Computed values

When BaPdS2 [Cmcm] is calculated with GW (G0W0@r2SCAN), the computed band-gap energy is 1.0 eV.

When TaIrRhCo [P-1] is calculated with HSE06, the computed band-gap energy is 0.0 eV.

We ran PBEsol on Al7BSb8 [Imm2] and found that its computed band-gap energy is 0.3 eV.

When the LaSc2Ga4 (100) surface [Immm] (10.2 Å thick) is calculated with HSE06, the computed band-gap energy is 0.0 eV.

We ran HSE12 on the NaHgSe (010) surface [C2/m] (5.4 Å thick) and found that its computed band-gap energy is 3.1 eV.

When the (11-20) surface of PtNi2Si3 [R3m] (7.4 Å film) is calculated with HSE06, the computed band-gap energy is 0.0 eV.

When the Mg3HfAu4 (110) surface [P4/mmm] (4.6 Å thick) is calculated with HSE06, the computed band-gap energy is 0.0 eV.

We ran HSE06 on a (110) thin film of CoGaGe (thickness ≈ 10 Å, indices referred to the ordered cell, Ni substituted for the outermost Co) and found that its computed band-gap energy is 0.0 eV.

When a (10-10) thin film of WTi2O6 (thickness ≈ 13 Å, indices referred to the ordered cell, V substituted for the outermost Ti) is calculated with HISS, the computed band-gap energy is 0.0 eV.

When the (101) surface of Ir3Si [I4/mcm] (10.9 Å film) is calculated with HSE06, the computed band-gap energy is 0.0 eV.

We ran PBEsol+DMFT on a (110) thin film of WRu2Si (slab thickness of about 8 Å, surface indexed in the ordered cell) and found that its computed band-gap energy is 0.0 eV.

When WMoRuCo5 [Amm2] is calculated with WC, the computed band-gap energy is 0.0 eV.

We ran HSE06 on CaZnSn [F-43m] and found that its computed band-gap energy is 0.0 eV.

Experiment gives bulk Gd2O2S (P-3m1) an optical gap of 4.6 eV (roughly, at an unstated temperature). We ran HSE06 on a (11-20)-oriented surface of Gadox (Gd2O2S) (7.6 Å thick) and found that its computed band-gap energy is 3.4 eV.

When the (010) surface of Co2P2O7 [P21/c] (9.7 Å film) is calculated with HISS (remark: not the ground state), the computed band-gap energy is 6.0 eV.

We ran PBEsol+DMFT on the AgSnMnTe3 (100) surface [P21/m] (15.1 Å thick) and found that its computed band-gap energy is 0.0 eV.

Experimentally, TiS2 (C6, P-3m1) has an optical gap of 0.7 eV (298 K, Ti1+xS2, x near 0). When TiS2 [C2/m] is calculated with r2SCAN+D3(BJ) (remark: doubtful: the gap is so narrow that the bands may be crossed or inverted), the computed band-gap energy is 0.1 eV.

We ran HSE06 on ordered ZrSe0.25S1.75 [R3m] and found that its computed band-gap energy is 1.1 eV.

We ran r2SCAN+D4 on the (010) surface of BaSr4O5 [C2/m] (3.7 Å film) and found that its computed band-gap energy is 2.3 eV.

When the RhCu8 (110) surface [I4/mmm] (10.7 Å thick) is calculated with LDA, the computed band-gap energy is 0.0 eV.

When In2Ga2AsSb3 [P3m1] is calculated with r²SCAN, the computed band-gap energy is 0.0 eV.

We ran r2SCAN-L on W4Cr9 [R-3m] and found that its computed band-gap energy is 0.0 eV.

We ran r²SCAN on the FePd2Ni5 (100) surface [I4/mmm] (5.5 Å thick) and found that its computed band-gap energy is 0.0 eV.

When the V5Sn (100) surface [Cmmm] (6.5 Å thick) is calculated with LDA, the computed band-gap energy is 0.0 eV.

When the (10-10) surface of ScNb2B6 [P6/mmm] (4.6 Å film) is calculated with HSE06, the computed band-gap energy is 0.0 eV.

We ran HSE06 on a sheet of HfZrTi2Se8 and found that its computed band-gap energy is 0.6 eV.

We ran HSEsol+SOC on a (001) film of Au2Cu3 (about 15 Å thick) and found that its computed band-gap energy is 0.0 eV.

When the (110) surface of ZrPbO4 [I41md] (12.3 Å film) is calculated with PBEsol, the computed band-gap energy is 1.1 eV.

We ran LDA on CuAlGe [F-43m] and found that its computed band-gap energy is 0.0 eV.

We ran r²SCAN on the CrRu2Zn (110) surface [P4/mmm] (8.1 Å thick) and found that its computed band-gap energy is 0.0 eV.

When the Y2Ni2Te (11-20) surface [P-6m2] (4.0 Å thick) is calculated with HSE03, the computed band-gap energy is 0.0 eV.

We ran PBE0 on CaMgP2Te6 [R3] and found that its computed band-gap energy is 2.7 eV.